{"formula": "Co4RuSi10", "sg": "Immm, no. 71", "case": "(001) in-plane biaxial strain of +1.5%, no out-of-plane cell relaxation", "xc": "DFT-PBE", "average DOS within approximately ±0.4 eV of the Fermi level [states/eV per atom]": 0.446, "strain energy per atom [meV/atom]": 7.062, "average in-plane stress (σxx + σyy)/2 (tensile > 0) [GPa]": 5.369}
{"formula": "PbAs2Sb2O9", "sg": "I4/mmm", "case": "at 5 GPa", "xc": "DFT-PBE", "lattice constant a [Å]": 4.076, "lattice constant c [Å]": 24.61, "calculated density [g/cc]": 6.048, "nearest-neighbor distance averaged over all atoms [Å]": 1.997, "minimum first-shell coordination distance d_min of O [Å]": 1.721, "longest center-to-vertex distance in the O coordination polyhedron [Å]": 2.082}
{"formula": "AgHfGe", "sg": "P-62m, no. 189", "case": "under an applied pressure of 2 GPa", "xc": "DFT-PBEsol", "V/N [Å3/atom]": 17.2}
{"formula": "RuHfSr2O6", "sg": "I4/m, no. 87", "case": "under +3.38% shear between [110] and [001]", "xc": "DFT-PBE", "magnetic moment per atom [μB per atom]": 0.20}
{"formula": "Ge2SiN4", "sg": "Cc, no. 9", "case": "under +3.6% shear between [100] and [010]", "xc": "DFT-PBE", "calculated VBM–CBM gap [eV]": 2.22}
{"formula": "Bi2Na2S3Te", "sg": "Cm, no. 8", "case": "uniaxial [100] strain of +1.6%", "xc": "DFT-PBE", "longest center-to-vertex distance in the S coordination polyhedron [Å]": 3.326, "mean ε_trans [%]": -0.297}
{"formula": "Li2SrNb2O7", "sg": "Cmcm", "case": "-1.5% biaxial strain in the (001) plane", "expt.": "unstrained Li2SrNb2O7 (Cmcm): volume = 11.74 Å³/atom (diffraction)", "xc": "DFT-PBE", "V/N [Å3/atom]": 11.8}
{"formula": "W3TaS8", "sg": "Pmm2, no. 25", "case": "ε_biax = -3% in the (010) plane", "xc": "r2SCAN+D3(BJ)", "average DOS within approximately ±0.4 eV of the Fermi level [states/eV per atom]": 0.255, "strain energy per atom [meV/atom]": 32.67, "average in-plane stress (σxx + σyy)/2 (tensile > 0) [GPa]": -10.01}
{"formula": "Li2LaSn", "sg": "Fm-3m", "xc": "RPBE+D3", "V/N [Å3/atom]": 21.7}
{"formula": "ordered Ge2.5Si0.5N4", "sg": "F-43m, no. 216", "case": "ε_biax = -3% in the (001) plane", "xc": "HSE06@PBE", "calculated VBM–CBM gap [eV]": 2.95}
{"formula": "PZT 50/50", "sg": "Pmm2, no. 25", "case": "ε_biax = +1% in the (001) plane", "xc": "DFT-PBE", "V/N [Å3/atom]": 14.4}
{"formula": "NiFe3Li4O8", "sg": "R-3m, no. 166", "xc": "WC", "magnetic moment per atom [μB per atom]": 0.33}
{"formula": "TiPbSr2O6", "sg": "I4/m, no. 87", "xc": "SevenNet-l3i5 (machine-learned potential)", "ΔE (vs. P4/mmm phase) [meV/atom]": -52.13}
{"formula": "Li2Sr", "sg": "Fd-3m", "xc": "DFT-r2SCAN", "calculated VBM–CBM gap [eV]": 0.00}
{"formula": "B3P2As", "sg": "I-4m2, no. 119", "case": "uniaxial [100] strain of +0.5%", "xc": "DFT-PBEsol", "remark": "without LO-TO splitting", "top zone-centre optical mode [cm^-1]": 780}
{"formula": "Heusler Ni2FeSi", "sg": "Fm-3m", "xc": "MACE-MPA-0 (machine-learned potential)", "lowest q = 0 optical phonon frequency ν_opt (minus sign if imaginary) [cm^-1]": 175.0}
{"formula": "palladium diselenide", "sg": "Pa-3, no. 205", "case": "ε_biax = +1.5% in the (010) plane", "xc": "vdW-DF-cx", "average DOS within approximately ±0.4 eV of the Fermi level [states/eV per atom]": 0.569}
{"formula": "TeMoO6", "case": "two-dimensional crystal, in the unit cell of WMoO6", "xc": "r2SCAN+SOC", "remark": "doubtful", "ionisation energy [eV]": 8.18}
{"formula": "InGa5N6", "sg": "Cm", "case": "+3% biaxial strain in the (001) plane", "xc": "DFT-PBEsol", "longest center-to-vertex distance in the N coordination polyhedron [Å]": 2.147, "strain component in the direction normal to (001) [%]": -2.378}
{"formula": "alpha-ferric oxide", "sg": "R-3c, no. 167", "case": "ε_biax = +1.5% in the (0001) plane", "expt.": "unstrained Fe2O3 (R-3c): volume = 10.09 Å³/atom (diffraction)", "xc": "MACE-MPA-0 (machine-learned potential)", "V/N [Å3/atom]": 11.1}
{"formula": "1T-tin diselenide", "case": "uniaxial [11-20] strain of +0.5%", "xc": "PBE+D3", "remark": "without LO-TO splitting", "top zone-centre optical mode [cm^-1]": 237}
{"formula": "Al2ScInO6", "sg": "Imm2, no. 44", "xc": "SevenNet-l3i5 (machine-learned potential)", "lowest q = 0 optical phonon frequency ν_opt (minus sign if imaginary) [cm^-1]": -45.81}
{"formula": "Mg2SnGeO6", "sg": "R3", "xc": "PBE+U", "calculated minimum direct band gap [eV]": 2.693}
{"formula": "ilmenite FeTiO3", "case": "(0001) in-plane biaxial strain of +2.4%, no out-of-plane cell relaxation", "xc": "MACE-MPA-0 (machine-learned potential)", "strain energy per atom [meV/atom]": 16.37, "average in-plane stress (σxx + σyy)/2 (tensile > 0) [GPa]": 9.558}
{"formula": "Ga8P3As2Sb3", "sg": "Pm, no. 6", "case": "ε_biax = +1.2% in the (100) plane", "xc": "SevenNet-0 (machine-learned potential)", "V/N [Å3/atom]": 24.8}
{"formula": "α-quartz SiO2", "sg": "P3221", "expt.": "volume = 13.03 Å³/atom (diffraction)", "xc": "DFT (LDA)", "V/N [Å3/atom]": 11.4}
{"formula": "Sc3Ga2AlN6", "sg": "P3m1", "case": "-1.5% biaxial strain in the (0001) plane", "xc": "DFT-PBE", "calculated minimum direct band gap [eV]": 2.648}
{"formula": "Mg2GeSnN4", "sg": "Pc, no. 7", "case": "ε_biax = +2% in the (001) plane", "xc": "DFT-PBE", "lattice constant a [Å]": 5.493, "length of lattice vector b [Å]": 6.960, "lattice constant c [Å]": 5.664, "calculated density [g/cc]": 4.539, "nearest-neighbor distance averaged over all atoms [Å]": 1.999, "minimum first-shell coordination distance d_min of N [Å]": 1.899}
{"formula": "YNb", "sg": "P-6m2", "xc": "DFT-PBE", "DOS at the Fermi level [states/eV per atom]": 1.172, "Fermi velocity averaged over the Fermi surface [10⁵ m/s]": 2.725}
{"formula": "LaSi2NbO8", "sg": "I-4m2, no. 119", "xc": "DFT-PBE", "Voigt–Reuss–Hill shear modulus [GPa]": 61.78, "Young's modulus E in the Hill approximation [GPa]": 165.1, "stiffness matrix element C11 [GPa]": 298.6, "stiffness matrix element C12 [GPa]": 46.59, "stiffness matrix element C13 [GPa]": 114.8}
{"formula": "ZrTiBa2O6", "sg": "P4/mmm, no. 123", "case": "under an applied pressure of 3 GPa", "xc": "rigid-ion Morse (force field)", "V/N [Å3/atom]": 13.6}
{"formula": "ordered Sn0.5Si0.5O2", "sg": "P2, no. 3", "xc": "PET-MAD-S 1.6+D3(BJ) (machine-learned potential)", "V/N [Å3/atom]": 14.5}